{"formula": "α-Ca3N2", "xc": "DFT (r2SCAN)", "mean atomic volume [Å^3/atom]": 18.5}
{"formula": "Cu2InBTe4", "sg": "I-4", "xc": "DFT (r2SCAN)", "mean atomic volume [Å^3/atom]": 25.9}
{"formula": "NaCuZrSe3", "sg": "Cmcm, No. 63", "xc": "DFT (r2SCAN)", "mean atomic volume [Å^3/atom]": 22.1}
{"formula": "Ca26ZnO27", "sg": "Fm-3m, No. 225", "xc": "r²SCAN0", "mean atomic volume [Å^3/atom]": 13.5}
{"formula": "CsZnAlF6", "sg": "Pnma, No. 62", "xc": "DFT (r2SCAN)", "mean atomic volume [Å^3/atom]": 14.3}
{"formula": "GdMg2Cu9", "sg": "P63/mmc, No. 194", "xc": "DFT (r2SCAN)", "mean atomic volume [Å^3/atom]": 14.3}
{"formula": "InGa3O6", "sg": "P-1", "xc": "r²SCAN+rVV10", "mean atomic volume [Å^3/atom]": 11.3}
{"formula": "NbSe4", "sg": "P4/mcc, No. 124", "xc": "DFT (r2SCAN)", "mean atomic volume [Å^3/atom]": 22.8}
{"formula": "Ge2SeS", "sg": "P21/m", "xc": "DFT (r2SCAN)", "mean atomic volume [Å^3/atom]": 23.4}
{"formula": "ordered Mg0.5Zn0.5O", "sg": "Pna21, No. 33", "xc": "hybrid DFT (HSE06)", "mean atomic volume [Å^3/atom]": 11.9}
{"formula": "YSc4O", "sg": "Cmcm, No. 63", "xc": "DFT (r2SCAN)", "mean atomic volume [Å^3/atom]": 21.0}
{"formula": "GaAl3", "sg": "Pm-3m", "xc": "DFT (r2SCAN)", "mean atomic volume [Å^3/atom]": 16.1}
{"formula": "Sr2GdOsO6", "sg": "C2/m, No. 12", "xc": "DFT (r2SCAN)", "mean atomic volume [Å^3/atom]": 14.1}
{"formula": "Ni6InSi", "sg": "P4/mmm, No. 123", "xc": "DFT (r2SCAN)", "mean atomic volume [Å^3/atom]": 11.5}
{"formula": "1T-NiTe2", "experiment": "volume = 22.94 Å³/atom (diffraction)", "xc": "optB86b-vdW", "mean atomic volume [Å^3/atom]": 22.6}
{"formula": "GdCdPb2", "sg": "P4/mmm, No. 123", "xc": "DFT (r2SCAN)", "mean atomic volume [Å^3/atom]": 26.8}